{"formula": "tetragonal MnCo₃", "sg": "P4/mmm", "xc": "PBEsol", "V/N [Å³ per atom]": 10.9}
{"formula": "Sr3Sc2O7", "sg": "I4/mmm", "case": "-0.75% biaxial strain in the (001) plane", "xc": "PBEsol", "V/N [Å³ per atom]": 14.1}
{"formula": "orthorhombic BeZnGe₂N₄", "sg": "Aem2", "xc": "HSE06", "V/N [Å³ per atom]": 10.3}
{"formula": "tetragonal SrAl₂ZrO₆", "sg": "P4/mmm", "xc": "rigid-ion Morse (force field)", "V/N [Å³ per atom]": 10.2}
{"formula": "triclinic C₁₆H₁₄IN₃O₂", "sg": "P1", "expt.": "volume = 10.90 Å³/atom (293 K, diffraction)", "xc": "r2SCAN+D3(BJ)", "V/N [Å³ per atom]": 10.4}
{"formula": "tetragonal GeSc₂Te₄", "sg": "I4̄m2", "xc": "LDA", "V/N [Å³ per atom]": 27.6}
{"formula": "Ba3Nb2TiO9", "sg": "P-3m1", "case": "at 10 GPa", "xc": "PET-OMAD-S (machine-learned potential)", "V/N [Å³ per atom]": 12.6}
{"formula": "rhombohedral Cd₂Zn₃Se₃Te₂", "sg": "R3m", "case": "P = 0.5 GPa", "xc": "PBEsol", "V/N [Å³ per atom]": 26.6}
{"formula": "C4H5N3Se", "sg": "P-1", "xc": "HSE06+D3(BJ)", "V/N [Å³ per atom]": 11.1}
{"formula": "monoclinic Mg₃Zn₂CdSe₃Te₃", "sg": "Cm", "xc": "r2SCAN", "V/N [Å³ per atom]": 28.6}
{"formula": "tetragonal ZnK₂CdF₆", "sg": "P4/mmm", "case": "P = 3 GPa", "xc": "mBEEF", "V/N [Å³ per atom]": 15.1}
{"formula": "monoclinic Ni₈In₂Sb", "sg": "C2/m", "xc": "SevenNet-0 (machine-learned potential)", "V/N [Å³ per atom]": 13.6}